Computed values

formula, space group, experimental value, method, remark, result
Cd2SiO4, Fddd, -, SCAN, -, isotropic shear modulus 46.0 GPa; isotropic Young's modulus 124 GPa; isotropic Poisson's ratio 0.342; elastic constant C11 199 GPa; elastic constant C12 70.2 GPa; elastic constant C13 140 GPa
lithium tetraborate, "I4₁cd, #110", "C11 135 GPa (single crystal, constant electric field), C12 1.5 GPa (tetragonal), C13 30 GPa (single crystal)", RPBE, it relaxed far from the starting structure, isotropic shear modulus 40.2 GPa; isotropic Young's modulus 91.7 GPa; isotropic Poisson's ratio 0.140; elastic constant C11 118 GPa; elastic constant C12 15.9 GPa; elastic constant C13 27.6 GPa
lead hafnate, "Pbam, #55", -, r²SCANh, -, isotropic shear modulus 80.5 GPa; isotropic Young's modulus 202 GPa; isotropic Poisson's ratio 0.253; elastic constant C11 202 GPa; elastic constant C12 86.7 GPa; elastic constant C13 64.6 GPa
GdPdBi, F-43m, "Young's modulus 102 GPa (half-Heusler, polycrystal, spark plasma sintered, PEM)", optB86b-vdW, -, isotropic shear modulus 37.1 GPa; isotropic Young's modulus 96.7 GPa; isotropic Poisson's ratio 0.303; elastic constant C11 132 GPa; elastic constant C12 56.7 GPa; elastic constant C13 56.7 GPa
NaBH4, P42/nmc, -, DFT-LDA, -, isotropic shear modulus 14.3 GPa; isotropic Young's modulus 36.4 GPa; isotropic Poisson's ratio 0.276
Ta₂AlC MAX phase, "P6₃/mmc, #194", "shear modulus 121 GPa (polycrystal, experiment), Young's modulus 292 GPa (polycrystal, experiment), Poisson's ratio 0.2 (211 MAX phase)", vdW-DF3-opt2, -, isotropic shear modulus 126 GPa; isotropic Young's modulus 312 GPa; isotropic Poisson's ratio 0.241; elastic constant C11 347 GPa; elastic constant C12 120 GPa; elastic constant C13 134 GPa
calcium hexaboride, "Pm-3m, #221", Young's modulus 451 GPa (298 K), r²SCAN, -, isotropic shear modulus 92.3 GPa; isotropic Young's modulus 231 GPa; isotropic Poisson's ratio 0.252; elastic constant C11 454 GPa; elastic constant C12 6.0 GPa; elastic constant C13 6.0 GPa
MnP-type nickel monosilicide, "Pnma, #62", NiSi (Pnma): Young's modulus 132 GPa (average for polycrystalline thin film), r²SCAN0, -, isotropic shear modulus 102 GPa; isotropic Young's modulus 261 GPa; isotropic Poisson's ratio 0.277; elastic constant C11 328 GPa; elastic constant C12 182 GPa; elastic constant C13 92.1 GPa
europium monoxide, "Fm-3m, #225", "C11 192 GPa (78 K), C12 42.5 GPa (single crystal, 78 K, ultrasonic velocities)", vdW-DF3-opt2, -, isotropic shear modulus 68.7 GPa; isotropic Young's modulus 170 GPa; isotropic Poisson's ratio 0.241; elastic constant C11 232 GPa; elastic constant C12 48.0 GPa; elastic constant C13 48.0 GPa
rock-salt RbBr, Fm-3m, "shear modulus 6.5 GPa (polycrystal, 298 K), Young's modulus 16.71 GPa (NaCl structure, polycrystal, 298 K, Voigt-Reuss-Hill average of single-crystal constants, from single-crystal elastic constants), Poisson's ratio 0.298 (isotropic average of measured elastic constants), C11 31.57 GPa (NaCl structure, single crystal, 298 K, adiabatic, ultrasonic), C12 4.73 GPa (single crystal, 220 K)", optB88-vdW, -, isotropic shear modulus 7.27 GPa; isotropic Young's modulus 18.9 GPa; isotropic Poisson's ratio 0.297; elastic constant C11 39.8 GPa; elastic constant C12 3.3 GPa; elastic constant C13 3.3 GPa
ScF3, Pm-3m, -, GGA-PBE, -, isotropic shear modulus 41.0 GPa; isotropic Young's modulus 107 GPa; isotropic Poisson's ratio 0.301; elastic constant C11 232 GPa; elastic constant C12 18.2 GPa; elastic constant C13 18.2 GPa
hcp zinc, -, "shear modulus 43.4 GPa (293 K), Young's modulus 96.5 GPa (hcp), Poisson's ratio 0.25 (hcp), C11 164 GPa (hexagonal, single crystal), C12 34.2 GPa (single crystal, 298 K, adiabatic), C13 53 GPa (single crystal, 300 K)", r²SCAN+D4, -, isotropic shear modulus 47.0 GPa; isotropic Young's modulus 119 GPa; isotropic Poisson's ratio 0.268; elastic constant C11 207 GPa; elastic constant C12 51.8 GPa; elastic constant C13 70.8 GPa
hcp erbium, -, "shear modulus 29.6 GPa (hcp), Young's modulus 73.3 GPa (293 K), Poisson's ratio 0.237 (polycrystal, 295 K), C11 86.3 GPa (hcp, single crystal, 298 K), C12 29.26 GPa (hcp, 300 K, adiabatic), C13 22.22 GPa (hcp, 300 K)", AM05, -, isotropic shear modulus 31.1 GPa; isotropic Young's modulus 76.1 GPa; isotropic Poisson's ratio 0.223; elastic constant C11 86.1 GPa; elastic constant C12 24.4 GPa; elastic constant C13 24.0 GPa
nickel oxide, "Fm-3m, #225", "shear modulus 84 GPa (298 K, fully dense), Young's modulus 231.9 GPa (single crystal, 298 K), Poisson's ratio 0.28 (single crystal, 298 K), C11 344.6 GPa (bunsenite, single crystal, 298 K), C12 125 GPa (NaCl-type, 296 K)", r²SCAN+U, -, isotropic shear modulus 108 GPa; isotropic Young's modulus 277 GPa; isotropic Poisson's ratio 0.283; elastic constant C11 395 GPa; elastic constant C12 122 GPa; elastic constant C13 122 GPa
hexagonal close-packed terbium, -, "shear modulus 22.1 GPa (hcp), Young's modulus 57.5 GPa (hcp), Poisson's ratio 0.26 (polycrystal, 298 K), C11 69.2 GPa (hexagonal, single crystal, 298 K), C12 24.32 GPa (α, hcp, single crystal, 300 K, adiabatic), C13 21.8 GPa (single crystal)", BLYP, -, isotropic shear modulus 20.9 GPa; isotropic Young's modulus 53.0 GPa; isotropic Poisson's ratio 0.267; elastic constant C11 64.3 GPa; elastic constant C12 20.3 GPa; elastic constant C13 24.7 GPa
monoclinic lanthanum phosphate, -, "shear modulus 58 GPa (polycrystal), Young's modulus 133 GPa (polycrystal), Poisson's ratio 0.28 (monazite)", BLYP, -, isotropic shear modulus 44.1 GPa; isotropic Young's modulus 115 GPa; isotropic Poisson's ratio 0.301; elastic constant C11 207 GPa; elastic constant C12 66.8 GPa; elastic constant C13 65.8 GPa
alpha-chromium, -, "shear modulus 115.4 GPa, Young's modulus 290 GPa (wire), Poisson's ratio 0.21 (293 K), C11 339.8 GPa (bcc, 298 K), C12 68 GPa (bcc, single crystal, 300 K, adiabatic)", rVV10, -, isotropic shear modulus 130 GPa; isotropic Young's modulus 323 GPa; isotropic Poisson's ratio 0.247; elastic constant C11 457 GPa; elastic constant C12 91.0 GPa; elastic constant C13 91.0 GPa
rocksalt barium sulfide, "Fm-3m, #225", -, GGA-PBE, -, isotropic shear modulus 24.4 GPa; isotropic Young's modulus 61.3 GPa; isotropic Poisson's ratio 0.255; elastic constant C11 89.9 GPa; elastic constant C12 17.7 GPa; elastic constant C13 17.7 GPa
sinoite (disilicon dinitride oxide), -, "shear modulus 92 GPa (ceramic, hot-pressed), Young's modulus 220 GPa (ceramic, hot-pressed), Poisson's ratio 0.2 (polycrystal, 100% dense, ultrasonic pulse-echo overlap and resonance)", optB86b-vdW, -, isotropic shear modulus 92.3 GPa; isotropic Young's modulus 218 GPa; isotropic Poisson's ratio 0.179; elastic constant C11 276 GPa; elastic constant C12 57.5 GPa; elastic constant C13 39.2 GPa
rocksalt calcium oxide, -, "shear modulus 76.1 GPa (polycrystal, 298 K), Young's modulus 181 GPa (polycrystal, 273 K), Poisson's ratio 0.21 (300 K, isotropic average from elastic moduli), C11 224 GPa (lime, single crystal, 298 K), C12 57.7 GPa (lime, single crystal, 298 K)", GGA-PBEsol, -, isotropic shear modulus 80.1 GPa; isotropic Young's modulus 195 GPa; isotropic Poisson's ratio 0.218; elastic constant C11 228 GPa; elastic constant C12 59.1 GPa; elastic constant C13 59.1 GPa
gamma-germanium nitride, "Fd-3m, #227", shear modulus 188 GPa (laser ultrasonics), BEEF-vdW, -, isotropic shear modulus 157 GPa; isotropic Young's modulus 376 GPa; isotropic Poisson's ratio 0.194; elastic constant C11 339 GPa; elastic constant C12 138 GPa; elastic constant C13 138 GPa
lithium metagermanate, "Cmc2₁, #36", -, vdW-DF3-opt2, -, isotropic shear modulus 42.5 GPa; isotropic Young's modulus 107 GPa; isotropic Poisson's ratio 0.258; elastic constant C11 130 GPa; elastic constant C12 46.9 GPa; elastic constant C13 47.5 GPa
α-silver gallium oxide, -, -, PBE0, -, isotropic shear modulus 48.4 GPa; isotropic Young's modulus 132 GPa; isotropic Poisson's ratio 0.360; elastic constant C11 254 GPa; elastic constant C12 92.7 GPa; elastic constant C13 76.9 GPa
crednerite CuMnO₂, -, -, GGA-PBEsol, -, isotropic shear modulus 41.0 GPa; isotropic Young's modulus 111 GPa; isotropic Poisson's ratio 0.350; elastic constant C11 115 GPa; elastic constant C12 61.3 GPa; elastic constant C13 91.0 GPa
rhombohedral boron carbide, -, "shear modulus 197.3 GPa (ceramic, 298 K, ultrasonic), Young's modulus 448 GPa (293 K), Poisson's ratio 0.18", optB88-vdW, -, isotropic shear modulus 179 GPa; isotropic Young's modulus 425 GPa; isotropic Poisson's ratio 0.186; elastic constant C11 499 GPa; elastic constant C12 108 GPa; elastic constant C13 72.6 GPa
1T-TiSe2, P-3m1, "C11 120 GPa, C12 42 GPa", HSE06+D3, -, isotropic shear modulus 34.8 GPa; isotropic Young's modulus 83.4 GPa; isotropic Poisson's ratio 0.199; elastic constant C11 130 GPa; elastic constant C12 26.9 GPa; elastic constant C13 19.4 GPa
B1 cerium monosulfide, -, -, GGA-PBEsol, -, isotropic shear modulus 55.6 GPa; isotropic Young's modulus 141 GPa; isotropic Poisson's ratio 0.263; elastic constant C11 269 GPa; elastic constant C12 13.9 GPa; elastic constant C13 13.9 GPa
hcp Sc, P63/mmc, "shear modulus 29.1 GPa (α, close-packed hexagonal, 300 K), Young's modulus 74 GPa, Poisson's ratio 0.279 (polycrystal, 295 K), C11 99.3 GPa (295 K, measured values compiled by Hearmon), C12 45.7 GPa (hcp, single crystal, 298 K), C13 29.4 GPa (α, close-packed hexagonal, single crystal, 300 K)", DFT-LDA, -, isotropic shear modulus 36.8 GPa; isotropic Young's modulus 92.2 GPa; isotropic Poisson's ratio 0.252; elastic constant C11 114 GPa; elastic constant C12 40.6 GPa; elastic constant C13 33.6 GPa
zirconium silicon sulfide, "P4/nmm, #129", -, PBE0, -, isotropic shear modulus 103 GPa; isotropic Young's modulus 249 GPa; isotropic Poisson's ratio 0.207; elastic constant C11 292 GPa; elastic constant C12 70.6 GPa; elastic constant C13 77.0 GPa
gamma′-trinickel aluminide, -, "shear modulus 77.8 GPa (L1_2), Young's modulus 200 GPa (L1_2, 298 K), Poisson's ratio 0.305 (polycrystal, 298 K), C11 223 GPa (single crystal, 300 K), C12 149 GPa (L1_2, extrapolated to 0 K)", vdW-DF2, -, isotropic shear modulus 67.7 GPa; isotropic Young's modulus 177 GPa; isotropic Poisson's ratio 0.305; elastic constant C11 203 GPa; elastic constant C12 125 GPa; elastic constant C13 125 GPa
perovskite sodium magnesium fluoride, "Pnma, #62", "shear modulus 46.7 GPa (single crystal, Brillouin spectroscopy)", optB86b-vdW, -, isotropic shear modulus 43.6 GPa; isotropic Young's modulus 109 GPa; isotropic Poisson's ratio 0.248; elastic constant C11 138 GPa; elastic constant C12 41.0 GPa; elastic constant C13 50.2 GPa
wurtzite cadmium sulfide, "P6₃mc, #186", "shear modulus 15 GPa (hexagonal, polycrystal, 293 K), Young's modulus 42 GPa (hexagonal, 293 K, polycrystal average from single-crystal data), Poisson's ratio 0.38, C11 85.6 GPa, C12 54.6 GPa (hexagonal, single crystal, 298 K), C13 46.2 GPa (hexagonal, single crystal, constant electric field)", RPBE, -, isotropic shear modulus 17.2 GPa; isotropic Young's modulus 46.0 GPa; isotropic Poisson's ratio 0.337; elastic constant C11 71.6 GPa; elastic constant C12 38.2 GPa; elastic constant C13 31.1 GPa